Simulation summary

formula & symmetry & method & remark & average volume per atom [Å³/atom] & experiment \\
\hline
cubic ordered Ba$_{0.75}$Sr$_{0.25}$Cl$_2$ & Pm$\bar{3}$m & PBEsol & - & 30.5 & - \\
cubic MnZn & Pm$\bar{3}$m & PET-OMat-S (machine-learned potential) & not the ground state & 13.6 & volume 14.47 Å³/atom (diffraction) \\
CsRbSnI6 & F-43m & LDA & - & 40.3 & - \\
monoclinic Zr$_4$PtPd$_3$Si$_2$Ge$_2$ & Pm & PBE & - & 17.0 & - \\